Calculated properties

ordered NbMoSe2.5Te1.5 (Pm, monoclinic) / r2SCAN+D3(BJ) / length of lattice vector a: 6.008 Å / lattice constant b: 3.467 Å / lattice constant c: 13.35 Å / crystal density: 6.900 g/cm^3 / mean nearest-neighbor separation: 2.608 Å / cell angle beta (conventional cell): 90.22 deg
ordered AlP0.5As0.5 (R3m, rhombohedral), +1.5% uniaxial strain along [11-20], other dimensions held / RPBE / calculated E_gap: 1.46 eV
In2 Sn1 Ti12 Tl1 (P-6m2, hexagonal) / MACE-MPA-0 (machine-learned potential) / formation enthalpy: -0.15 eV per atom
alpha-zirconium monosilicide / DFT-LDA / formation enthalpy: -1.03 eV per atom; vs expt.: formation enthalpy -0.802 eV/atom (FeB type, 298 K)
tantalum nitride (I4_1md, tetragonal), -0.5% biaxial strain in the (110) plane / DFT (PBE) / volume per atom: 10.8 A^3/atom; vs expt.: unstrained TaN (P6/mmm): volume 11.31 Å³/atom (diffraction)
Ti5Nb2N7 (C2/m), +1.5% biaxial strain in the (010) plane / DFT (PBE) / longest N–neighbour distance in the first coordination sphere: 2.212 Å / out-of-plane strain normal to (010): -0.991 %
RbAu (Pm-3m), -1.5% biaxial strain in the (001) plane / DFT (r2SCAN) / strain energy per atom: 1.384 meV per atom / average of the two in-plane principal stresses (tension taken as positive): -0.397 GPa
Al1 Co1 Na2 O4 (C2/m, monoclinic), -1.6% uniaxial strain along [001] / PET-MAD-S 1.6 (machine-learned potential) / volume per atom: 9.2 A^3/atom